Computed values

formula & symmetry & case & functional & result & experiment \\
\hline
trigonal barium disilicide & - & (101̄1) surface & GGA-PBE & surface energy 0.46 J/m² & - \\
Al₃C₃Sc & #194 & - & r2SCAN meta-GGA & volume 11.6 Å³ per atom & volume = 11.68 Å³/atom (diffraction) \\
NbOCl2F & Cmc21 & - & r2SCAN+rVV10 & formation energy -2.42 eV per atom & - \\
Bi2MgTiO6 & I4mm & - & r2SCAN+rVV10 & formation energy -2.28 eV per atom & - \\